DFT results

r2SCAN meta-GGA run on Cd3HgS2Te2 in P3m1, -1% uniaxial strain along [0001] finished: E_strain = 0.553 meV per atom, uniaxial stress (+ tensile, − compressive) = -0.584 GPa
optB86b-vdW run on TeSe2 in C2/m, [001] axis strained by +2%, remaining dimensions unchanged (remark: doubtful: it relaxed to a cell whose proportions differ from the given one's by over 8%) finished: computed Eg = 0.0 eV
MS0 run on In2AlP2As in P-3m1 finished: ΔEf = -0.1 eV atom⁻¹
EV93 run on AcZn2PAsN3 in Cm finished: conduction-band effective mass = 0.29 m_e
DFT (PBEsol) run on TaWGeSi3 in P4mm finished: cell volume per atom = 14 Å³ per atom
HSEsol run on Ag2CdGeTe4 in I-4 finished: computed minimum direct band gap = 0.710 eV
r2SCAN meta-GGA run on SrInClBr2 in P21/m, -2.4% biaxial strain in the (001) plane finished: cell volume per atom = 34 Å³ per atom
DFT (PBEsol) run on Ru4CoAl5 in P4/mmm finished: stiffness matrix element C33 = 340.4 GPa, stiffness matrix element C44 = 132.7 GPa, Poisson's ratio νH in the Hill approximation = 0.274, longitudinal wave velocity of the polycrystalline aggregate = 6.870 km/s, speed of sound (shear waves, polycrystal) = 3.836 km/s, Debye temperature ΘD from the average sound velocity = 543.0 K
SevenNet-l3i5 (machine-learned potential) run on AgCuGa2SeSTe2 in P1 finished: speed of sound (shear waves, polycrystal) = 1.771 km/s, Debye temperature ΘD from the average sound velocity = 200.1 K
r2SCAN+rVV10 run on RbFeO6Cl in P312 finished: computed Eg = 0.8 eV
GW (G₀W₀@HSE06) run on IrAsTe in P213 finished: computed Eg = 1.4 eV
r2SCAN meta-GGA run on CsRbAgSb in Ama2 finished: lowest zone-center optical phonon frequency (negative if imaginary) = 33.08 1/cm, ε∞ (isotropic average) = 6.062, static refractive index n(0) averaged over directions = 2.462
BEEF-vdW run on Ti2Ge in I4/mmm finished: ΔEf = -0.5 eV atom⁻¹
r2SCAN meta-GGA run on Na2SrSiO4 in I-42m finished: ΔEf = -2.7 eV atom⁻¹
DFT-LDA run on Hf2BTe in R-3m finished: ΔEf = -0.7 eV atom⁻¹
r2SCAN+SOC run on Ag2HgGaF6 in C2/m finished: cell volume per atom = 13 Å³ per atom
r2SCAN+D3(BJ) run on Cs3YNb2O8 in P-3m1 finished: conduction-band effective mass = 0.93 m_e
r2SCAN meta-GGA run on Sn3S2I2 in C2/m finished: ΔEf = -0.5 eV atom⁻¹
r2SCAN+rVV10 run on W3Cr in Cmmm finished: ΔEf = 0.1 eV atom⁻¹
PET-OMat-S (machine-learned potential) run on Ba4N2HBr in R-3m, ε_biax = -0.75% in the (0001) plane finished: cell volume per atom = 27 Å³ per atom
LAK run on VZnAl2 in I-4m2 finished: cell volume per atom = 15 Å³ per atom
DFT (PBEsol) run on CsAcTeSe in R3m finished: bulk modulus K = 28 GPa
HSE06 hybrid DFT run on strontium metaniobate in C2/m finished: ΔEf = -3.0 eV atom⁻¹
N12 run on Bi2SSe2 in R-3m (remark: doubtful: it includes the strain energy of another functional's geometry) finished: ΔEf = -0.4 eV atom⁻¹
DFT-LDA run on CdHOBr in P63mc, +3% biaxial strain in the (0001) plane finished: computed minimum direct band gap = 1.387 eV
r2SCAN meta-GGA run on andalusite (Al2SiO5) finished: cell volume per atom = 11 Å³ per atom; vs experimental value: volume = 10.71 Å³/atom (295 K, diffraction)
PET-MAD-S 1.6 (machine-learned potential) run on zinc telluride in P6422, +2.25% strain applied along the [0001] axis finished: cell volume per atom = 26 Å³ per atom; vs experimental value: unstrained ZnTe (F-43m): volume = 28.22 Å³/atom (diffraction)
DFT (PBEsol) run on chalcopyrite cadmium tin arsenide finished: cell length a = 6.103 Å, unit-cell parameter c = 12.00 Å, crystallographic density Dx = 5.660 g/cm3, ⟨dNN⟩ = 2.626 Å, distance from arsenic to the closest atom in its first coordination shell = 2.624 Å, maximum first-shell bond length around arsenic = 2.632 Å; vs experimental value: a = 6.084, c = 11.916 Å (chalcopyrite), density = 5.72 g/cm³ (chalcopyrite)
r2SCAN meta-GGA run on Ag2ZnSiS2Se2 in C2 finished: conduction-band effective mass = 0.18 m_e
r2SCAN meta-GGA run on Li2TeS in Cm finished: highest zone-center phonon frequency of the computed cell = 395.9 1/cm
r2SCAN+D3(BJ) run on Bi2Se2IBr in Pm finished: conduction-band effective mass = 0.27 m_e
PET-MAD-S 1.6+D3(BJ) (machine-learned potential) run on BSH in P21/m, on the lattice of BSF finished: lowest zone-center optical phonon frequency (negative if imaginary) = 63.72 1/cm